Formula, Space group, System, Method, Remark, Result, experiment
B11 AuTi, -, "Ti-site Ge, sublattice concentration 1/16", DFT (PBEsol), -, density of states within about 0.4 eV of the Fermi level 0.588 states/eV per atom, -
orthorhombic Cl5IRu2, "Amm2, #38", -, PBEsol+DMFT, -, largest lasting moment of a d shell in the paramagnet 0.278 μB; largest instantaneous moment of a d shell 1.397 μB, -
cubic CaO6Ra2W(110) surface, "Fm-3m, #225", 9.0 Å thick layer, r2SCAN meta-GGA, -, electron affinity 2.6 eV, -
monoclinic CoO6RuSr2, "C2/m, #12", "neutral vacancy on the Co sublattice, 40 atoms per supercell", r2SCAN meta-GGA, -, density of states within about 0.4 eV of the Fermi level 0.415 states/eV per atom; spin polarisation near the Fermi level 36.85 %; net spin moment of the cell 20.16 μB; largest spin moment on one atom 2.991 μB, -
SrPtCuAs2, P4/nmm, "neutral Cu interstitial, 30-atom cell, from the pure elements", r2SCAN+SOC, doubtful: it includes the strain energy of another functional's geometry, defect formation energy 1.8 eV, -
rhombohedral S2TlYb, "R-3m, #166", "neutral vacancy on the S sublattice, 28 atoms per supercell", DFT (PBEsol), -, density of states within about 0.4 eV of the Fermi level 0.324 states/eV per atom, -
La5P4S, I4/mmm, -, HSE06 hybrid DFT, doubtful: it includes the strain energy of another functional's geometry, energy of formation -1.9 eV per atom, -
monoclinic CN2Nb2V, "Pm, #6", "C-site O (site 1 of 2), sublattice concentration 1/4", r2SCAN meta-GGA, -, lattice constant a 5.819 Å; lattice constant b 2.808 Å; lattice constant c 7.686 Å; mean distance from the doped site to its 6 nearest neighbours 2.211 Å; change in volume per atom -0.409 %, -
HfNbNiSi2, C2/m, -, HSE06 hybrid DFT, -, computed band gap 0.0 eV, -
tetragonal AlPd9Zr2, "P4/mmm, #123", "neutral antisite Al on the Zr sublattice, 24 atoms per supercell", DFT (PBEsol), -, density of states within about 0.4 eV of the Fermi level 0.499 states/eV per atom, -
orthorhombic As2GeRb2, "Ibam, #72", "neutral vacancy on the Rb sublattice, 30 atoms per supercell", HSE06 hybrid DFT, -, net spin moment of the cell 1 μB; largest spin moment on one atom 0.113 μB, -
trigonal Ga3InSe3Te, "P3m1, #156", "Te-site Bi, sublattice concentration 1/4", DFT-LDA, "doubtful: the moment doesn't fit the electron count, so bands are partly filled on this k-mesh", net spin moment of the cell 0.556 μB; largest spin moment on one atom 0.248 μB, -
cubic Be3CuS4, "P-43m, #215", -, DFT-LDA, doubtful: it includes the strain energy of another functional's geometry, energy of mixing from BeS and CuS in the F-43m structure 73.11 meV/atom, -
tetragonal CaMg6O8V, "P4/mmm, #123", "neutral vacancy on the O sublattice (next to 5 Mg and 1 V), 32 atoms per supercell", SCAN+rVV10, -, net spin moment of the cell 6 μB; largest spin moment on one atom 2.580 μB, -
alpha-OsP4, P21/c, "(010) surface, 18.7 Å film", HSE06 hybrid DFT, -, surface energy 1.7 J/m², -
BaGe6, P21/m, -, r2SCAN meta-GGA, -, density of states within about 0.4 eV of the Fermi level 0.293 states/eV per atom, -
tetragonal Ge2V, "I4/mmm, #139", "neutral vacancy on the vanadium sublattice, 27 atoms per supercell", v2-sregTM, -, density of states within about 0.4 eV of the Fermi level 0.608 states/eV per atom, -
orthorhombic CaGeO3 perovskite, -, "Ca-site Zn, Zn doping level: 12.5%", HSE06 hybrid DFT, -, computed widest gap near the Fermi level 3.936 eV; computed gap between filled and empty levels 3.936 eV, -
rhombohedral SSeSn, "R3m, #160", "neutral vacancy on the Se sublattice (site 1 of 2), 24 atoms per supercell", HSE06 hybrid DFT, -, computed widest gap near the Fermi level 1.008 eV; computed gap between filled and empty levels 1.008 eV, "SSeSn (alloy, P-3m1): band gap = 1.59 eV (nanostructure, diffuse reflectance)"
tetragonal CuMg4O5, "I4/mmm, #139", -, WC, "doubtful: the run may have ended in a false, metastable or unconverged electronic or spin state", density of states within about 0.4 eV of the Fermi level 0.235 states/eV per atom; largest spin moment on one atom 0.001 μB, -
YPtGa4, Cmcm, -, r2SCAN meta-GGA, -, density of states within about 0.4 eV of the Fermi level 0.257 states/eV per atom, -
tetragonal As2BaNiZn, "I-4m2, #119", -, vdW-DF, -, density of states within about 0.2 eV of the Fermi level 0.586 states/eV per atom, -
monoclinic O8Sc2V3(100) surface, "C2/m, #12", 5.0 Å thick layer, HSE06 hybrid DFT, -, computed band gap 0.8 eV, -
tetragonal As4W5(110) surface, "I4/m, #87", 20.3 Å thick layer, rev-vdW-DF2, -, computed band gap 0.0 eV, -